Compound; Space group; Case; Functional; Remark; Theoretical E_gap [eV]; measured
CuO₂F₆; P1̄, no. 2; P = 1 GPa; BEEF-vdW; doubtful: the gap is so narrow that the bands may be crossed or inverted; 0.14; -
Zn₂TeSe; Cm, no. 8; (001) plane strained biaxially by +1.6%; HSE; -; 2.09; unstrained ZnSe0.5Te0.5 (alloy, F-43m): band gap 2.12 eV
MgCd2Nd; Fm-3m; -; HSE; -; 0.00; -
KRb₂VO₄; I4̄2m, no. 121; P = 2.5 GPa; DD-RSH-CAM; -; 7.69; -
Au₂Pd₂SnSb; R3m, no. 160; -; r²SCAN+SOC; -; 0.00; -
CdZnSe₂; P4̄m2, no. 115; (001) plane strained biaxially by -1%; rMGGAC; doubtful: the pseudopotential, basis or grid may have caused an error; 2.12; unstrained CdZnSe2 (alloy, F-43m): band gap 2.1 eV (experimental value quoted from Adachi's 2009 compilation)
Ta₂Ti₂GeSi; P4mm, no. 99; +1.5% [110]/[001] shear strain; HISS+SOC; -; 0.00; -
CsScO2; P4/nmm; -; r²SCAN-L; -; 3.64; -
red zinc diphosphide; -; (001) plane strained biaxially by +1%; HSE; -; 2.17; unstrained ZnP2 (P41212): band gap 2.22 eV (4.2 K, indirect absorption edge)
TaTiN₂; P321, no. 150; -; HSEsol+SOC; -; 0.00; -
MgZr₂Au₃; P4/mmm, no. 123; -; HISS; -; 0.00; -
SiSe₂F₅; C2/m, no. 12; +0.75% [100]/[010] shear strain; HSE06+D3(BJ); -; 0.00; -
SrAu2Zn; R-3m; -; r²SCAN+D3(BJ)-ATM; -; 0.00; -
Zr3SSeTe4; P3m1; -2% biaxial strain in the (0001) plane; HSE; -; 0.00; -
In₄GaAs₄Sb; I4̄m2, no. 119; -; DFT-LDA; -; 0.00; -
silver aluminium diselenide (AgAlSe₂); P3m1, no. 156; (0001) plane strained biaxially by -1.5%; B3PW91; -; 2.02; unstrained AgAlSe2 (chalcopyrite, I-42d): band gap 2.55 eV
SnCd₄Se₂Te₃; Cm, no. 8; cell parameters taken from SnGe₄Se₂Te₃; GGA-PBEsol; -; 0.00; -
ScMoCr₄; F4̄3m, no. 216; -; HSE; -; 0.00; -
ZrSn2S4Se2; P3m1; at 3 GPa; r²SCAN+D3(BJ); -; 0.78; -
SiTeS; Ima2; -; r²SCAN+D3(BJ); -; 1.31; -
Hf₂TiS₄Se₂; Cm, no. 8; -; HSE06+D3(BJ); -; 0.91; -
NiZn4Cu2; I4/mmm; -; HSE; -; 0.00; -
CaAuAs; P6̄m2, no. 187; ε_[11̄00] = +3%, uniaxial; optPBE-vdW; -; 0.00; -
PbSnSe₂; Pmmn, no. 59; -; r²SCAN+rVV10+SOC; -; 0.25; -